DFT results

Formula  Space group  Theory  Heat of formation [eV atom⁻¹]  experiment
Li3PS4  I-43m, no. 217  r2SCAN+rVV10  -1.01  -
Ti2H3  P-4m2  PBEsol  -0.52  TiH1.5 (alloy, Fm-3m): formation enthalpy = -98.39 kJ/mol (reaction calorimetry with H2 gas at 323 K)
Sr3Bi4I2  I4/mmm  rev-vdW-DF2  -1.01  -
Na5O2  R-3m, no. 166  r2SCAN+rVV10  -1.08  -
CaPdZn4  P-6m2  PBEsol  -0.40  -
K3HTe  Pm-3m, no. 221  vdW-DF3-opt2  -0.77  -
Tl4SiS4  P2_1/c, no. 14  r2SCAN+rVV10  -0.63  -
Cs2Ti2O5  P-43m  r2SCAN+rVV10  -2.81  -